{"formula": "BaPbZr₂O₆", "sg": "Amm2, no. 38", "xc": "WC", "calculated minimum vertical band gap [eV]": 3.736}
{"formula": "Sc2InN3", "sg": "P-3m1", "case": "+3% biaxial strain in the (0001) plane, other dimensions held", "xc": "GW (G₀W₀@PBE)", "calculated minimum vertical band gap [eV]": 3.260}
{"formula": "Sn₄S₃Se₅", "sg": "Cm, no. 8", "case": "(010) plane strained biaxially by -4.5%", "xc": "HSE06@PBE", "calculated minimum vertical band gap [eV]": 0.769}
{"formula": "Ga₄Al₃As₇", "sg": "Cm, no. 8", "case": "(100) plane strained biaxially by -1.2%", "xc": "HSE06@PBE", "calculated minimum vertical band gap [eV]": 2.089}
{"formula": "magnesite (MgCO3)", "sg": "R-3c", "xc": "HSE06@PBE", "calculated minimum vertical band gap [eV]": 7.627}
{"formula": "indium monosulfide (InS)", "sg": "Pnnm, no. 58", "measured": "smallest direct gap = 2.58 eV (orthorhombic, single crystal, 10 K, optical absorption)", "xc": "PBE0", "calculated minimum vertical band gap [eV]": 3.147}
{"formula": "antimony telluroiodide (SbTeI)", "sg": "P2₁/c, no. 14", "xc": "PBEsol+D3(BJ)", "calculated minimum vertical band gap [eV]": 0.916}
{"formula": "LiCdF₃", "sg": "Pm3̄m, no. 221", "xc": "LDA (VWN)", "calculated minimum vertical band gap [eV]": 4.064}
{"formula": "Ge5Si11", "sg": "Pm", "case": "-2% biaxial strain in the (010) plane", "xc": "r²SCAN0", "calculated minimum vertical band gap [eV]": 1.249}
{"formula": "KSbN₂O₈", "sg": "R3̄, no. 148", "case": "(0001) plane strained biaxially by -3%", "xc": "PBE", "calculated minimum vertical band gap [eV]": 2.580}
{"formula": "InAlN₂", "sg": "P3m1, no. 156", "measured": "Al0.5In0.5N (alloy, wurtzite, P63mc): optical gap = 2.56 eV (film, sputtered on sapphire, degenerate n-type 10^20-10^21 cm-3, Burstein-Moss shifted)", "xc": "HSEsol", "calculated minimum vertical band gap [eV]": 1.547}
{"formula": "Zr2SiGeO8", "sg": "Pmmm", "xc": "HSE06@PBE", "calculated minimum vertical band gap [eV]": 3.295}
{"formula": "GeIn₃SbSe₇", "sg": "P3m1, no. 156", "case": "(0001) plane strained biaxially by -0.75%", "xc": "optB88-vdW", "remark": "doubtful: the gap is so narrow that the bands may be crossed or inverted", "calculated minimum vertical band gap [eV]": 0.540}
{"formula": "Si3Ge2Sn", "sg": "Imm2", "case": "+2.4% biaxial strain in the (001) plane", "xc": "r²SCAN", "calculated minimum vertical band gap [eV]": 0.219}
{"formula": "GeSiO₄", "sg": "P2₁, no. 4", "case": "+1.6% (001) biaxial strain, out-of-plane dimension fixed", "xc": "HSE06@PBE", "calculated minimum vertical band gap [eV]": 6.073}
{"formula": "WMoO6", "sg": "P4/nmm", "case": "+1% biaxial strain in the (001) plane", "xc": "HSE06@PBE", "calculated minimum vertical band gap [eV]": 1.784}
{"formula": "CdHgZnS₃", "sg": "P3m1, no. 156", "xc": "HSE03", "remark": "doubtful: differences from other cells or methods may come from unequal k-meshes, smearings or other settings", "calculated minimum vertical band gap [eV]": 1.366}
{"formula": "Ga2PAs", "sg": "Pmn21", "measured": "GaP0.5As0.5 (alloy, F-43m): smallest direct gap = 2.04 eV (polycrystal, 1e+17 carriers per cm³, 300 K, electroreflectance)", "xc": "PBE0", "calculated minimum vertical band gap [eV]": 2.623}
{"formula": "chalcopyrite zinc germanium arsenide", "measured": "band gap = 1.15 eV (chalcopyrite, 300 K)", "xc": "r²SCAN", "calculated minimum vertical band gap [eV]": 0.624}
{"formula": "ScPb2NbO6", "sg": "P4/mmm", "measured": "ScPb2NbO6 (alloy, Pm-3m): band gap = 3.2 eV (optical absorption edge)", "xc": "r²SCAN", "calculated minimum vertical band gap [eV]": 1.780}
{"formula": "zinc-blende boron phosphide", "sg": "F4̄3m, no. 216", "case": "(001) plane strained biaxially by +0.75%", "measured": "BP (F-43m): smallest direct gap = 4.25 eV (film, photo- and electroreflectance)", "xc": "GW (G₀W₀@PBEsol)", "calculated minimum vertical band gap [eV]": 4.165}
{"formula": "cubic lead zirconate", "sg": "Pm3̄m, no. 221", "case": "input space group Pmmm, No. 47", "xc": "LDA", "calculated minimum vertical band gap [eV]": 2.349}
{"formula": "BaCaRe2H18", "sg": "P-3m1", "case": "+2.4% uniaxial strain along [0001]", "xc": "HSE06", "calculated minimum vertical band gap [eV]": 4.690}
{"formula": "Na₅LiS₆", "sg": "Amm2, no. 38", "xc": "r²SCAN", "calculated minimum vertical band gap [eV]": 2.004}